{"compound": "Ga5N3S3", "space_group": "Pmm2", "method": "r2SCAN+rVV10", "bulk modulus [GPa]": 113}
{"compound": "scheelite-type MoO4Sr", "space_group": "I41/a", "observed": "volume 14.55 Å³/atom (diffraction)", "method": "HSE06", "volume [Å³/atom]": 14.8}
{"compound": "ZnGa2GeN4", "space_group": "Pmn21", "system": "temperature: 300", "method": "r2SCAN", "lattice thermal conductivity in its best direction at 300 K by the Boltzmann equation in r2SCAN [W/(m K)]": 95.20, "mean lattice thermal conductivity with one isotope of each element at 300 K by the Boltzmann equation in r2SCAN [W/(m K)]": 99.44, "share of the heat-carrying phonons' scattering that is by four-phonon collisions at 300 K by the Boltzmann equation in r2SCAN [%]": 3.5, "free path beyond which half of the heat is carried at 300 K by the Boltzmann equation in r2SCAN [nm]": 580.9, "lattice thermal conductivity along a at 300 K by the Boltzmann equation in r2SCAN [W/(m K)]": 89.01, "lattice thermal conductivity along b at 300 K by the Boltzmann equation in r2SCAN [W/(m K)]": 88.91}
{"compound": "Ca4HgSe5", "space_group": "R3m", "method": "DD-r2SCANH with spin-orbit coupling", "calculated band gap [eV]": 1.69}
{"compound": "GePt2Y", "space_group": "Pnma", "method": "r2SCAN", "root-mean-square Fermi velocity [10⁵ m/s]": 3.91, "plasma frequency along a [eV]": 2.12, "plasma frequency along b [eV]": 3.10, "plasma frequency along c [eV]": 2.73}
{"compound": "ScZr2N3", "space_group": "Immm", "method": "phonons alone in r2SCAN, at 300 K", "mean free path of electrons at 300 K in r2SCAN, with any correction for spin-orbit coupling [nm]": 7.8, "phonon-limited resistivity at 300 K in r2SCAN, with any correction for spin-orbit coupling [μΩ cm]": 13.00}
{"compound": "CSb2Sc4", "space_group": "I4/mmm", "method": "r2SCAN", "ratio of the second-greatest to the greatest of the three principal plasma energies": 1, "share of sunlight that a flat surface absorbs [%]": 57, "transmittance of daylight through a film 10 nm thick [%]": 43, "plasmonic quality −ε1/ε2 at 633 nm": 0.00, "reflectance at 633 nm [%]": 33, "contrast of the reflectance between polarisations at 633 nm [points]": 5}
{"compound": "Bi2TeS2", "space_group": "R3m", "method": "r2SCAN+rVV10", "largest coupling of a longitudinal thickness vibration [%]": 7.3, "largest longitudinal piezoelectric strain coefficient [pC/N]": 23.3, "largest longitudinal piezoelectric stress coefficient [C/m²]": 0.76, "largest transverse coefficient e31,f of a clamped film [C/m²]": 0.82, "largest longitudinal piezoelectric voltage coefficient [mV m/N]": 126.7, "largest harvesting figure e31,f²/ε [GPa]": 0.9}
{"compound": "Ag2HgSiTe4", "space_group": "I-4", "system": "temperature: 600, bands: hse06, carriers: holes, doping: 19", "method": "AMSET without the carriers' screening of phonons (r2SCAN's bands fitted to HSE06's, with spin-orbit coupling)", "Seebeck coefficient with 10¹⁹ holes per cm³ at 600 K by AMSET [μV/K]": 379, "peak power factor with holes at 600 K by AMSET [μW/(cm K²)]": 14.0, "peak power factor with holes at 600 K by AMSET along the best axis [μW/(cm K²)]": 14.3, "ratio of the best axis's peak power factor with holes at 600 K by AMSET to the worst axis's at that doping": 1.0, "peak figure of merit with holes at 600 K for an assumed lattice": 0.57}
{"compound": "HgMgTe2", "space_group": "I-42d", "system": "temperature: 600, bands: hse06, carriers: holes, doping: 19", "method": "AMSET without the carriers' screening of phonons (r2SCAN's bands fitted to HSE06's, with spin-orbit coupling)", "Seebeck coefficient with 10¹⁹ holes per cm³ at 600 K by AMSET [μV/K]": 398, "peak power factor with holes at 600 K by AMSET [μW/(cm K²)]": 8.5, "peak power factor with holes at 600 K by AMSET along the best axis [μW/(cm K²)]": 9.2, "ratio of the best axis's peak power factor with holes at 600 K by AMSET to the worst axis's at that doping": 1.1, "peak figure of merit with holes at 600 K for an assumed lattice": 0.38}
{"compound": "NiWO4", "space_group": "P2/c", "method": "Boltzmann equation in the hybrid HSE06", "remark": "without scattering by spins", "ratio of the best direction's lattice thermal conductivity to the worst's at 300 K by the Boltzmann equation in HSE06": 1.85, "lattice thermal conductivity in its worst direction at 300 K by the Boltzmann equation in HSE06 [W/(m K)]": 5.68, "mean lattice thermal conductivity in HSE06 at 300 K [W/(m K)]": 7.8}
{"compound": "Al3S2Se2", "space_group": "C2/m", "method": "isotropic Eliashberg theory in r2SCAN", "superconducting temperature by isotropic Eliashberg theory [K]": 0.6}
{"compound": "La3NSi", "space_group": "Pnma", "method": "r2SCAN+rVV10", "net moment [μB/atom]": 0.00}
{"compound": "Au3Sc", "space_group": "Pmmn", "method": "G0W0 from r2SCAN", "lifetime of electrons at 2 eV by G0W0 [fs]": 7.0, "inelastic mean free path of electrons at 2 eV by G0W0 [nm]": 1.3, "inelastic mean free path of electrons at 5 eV by G0W0 [nm]": 0.6, "lifetime of holes at 2 eV by G0W0 [fs]": 9.6, "inelastic mean free path of holes at 2 eV by G0W0 [nm]": 5.1}
{"compound": "LaN3V", "space_group": "P1", "method": "r2SCAN", "density [g/cm³]": 5.98, "energy above competing phases [meV/atom]": 52, "cohesive energy [eV/atom]": 5.85}
{"compound": "O6ScY3", "space_group": "R3", "method": "r2SCAN+rVV10", "calculated band gap [eV]": 5.09}